Calculated properties

At the BEEF-vdW level, RbHSe (P2_1/m) shows a volume of 31.9 Å³/atom.
According to DFT-r2SCAN, SrSnSe2 (Cm) has a volume of 30.0 Å³/atom.
At the DFT-PBEsol level, Zr4Rh4SbAs3 (P-43m) (uniaxial strain ∥ [001]: -1.5%) shows a volume of 18.8 Å³/atom.
At the PET-OMat-S (machine-learned potential) level, Ni5Cu2Au2 (Immm) (-2% biaxial strain in the (001) plane) shows a volume of 12.4 Å³/atom.
At the Stillinger-Weber (force field) level, Cd2Hg4S3Se3 (P3m1) shows a volume of 26.4 Å³/atom.
At the rev-vdW-DF2 level, SiCl4 (I-43m) (remark: doubtful: two programs disagree under rev-vdW-DF2) shows a volume of 32.1 Å³/atom.
At the DFT-PBEsol level, CeNiSi (P63/mmc) shows a volume of 18.0 Å³/atom.
At the DFT-r2SCAN level, hexagonal Na2CO3 shows a volume of 12.0 Å³/atom. In the lab, Na2CO3 (C2/m) shows a volume of 11.52 Å³/atom (diffraction).
At the HSE06+D3 level, F (Fmmm) shows a volume of 15.9 Å³/atom.
According to DFT-PBEsol, Fr3CuAg2Bi2 (C2/m) (C2/m-ordered, unlike-pair fraction 67%) has a volume of 37.5 Å³/atom.
At the PET-MAD-S 1.6+D3(BJ) (machine-learned potential) level, GaSbO4 (P1) shows a volume of 12.4 Å³/atom.
At the HSE06+D3 level, C2H8Cl2N4Te2Zn (P-1) shows a volume of 16.2 Å³/atom.
At the optB88-vdW level, Na2K2ZnBi2 (R-3m) shows a volume of 39.8 Å³/atom.
At the DFT-PBEsol level, Cu2GeSeS2 (Cc) shows a volume of 18.9 Å³/atom.
At the MACE-MPA-0 (machine-learned potential) level, Ca4TiN4 (P-1) (uniaxial strain ∥ [001]: -1%) shows a volume of 15.9 Å³/atom. In experiments on unstrained Ca4TiN4 (P-1), the volume is 15.77 Å³/atom (diffraction).
At the DFT-r2SCAN level, Cr3Rh4 (I4/mmm) (+1.5% (001) biaxial strain) shows a volume of 13.0 Å³/atom.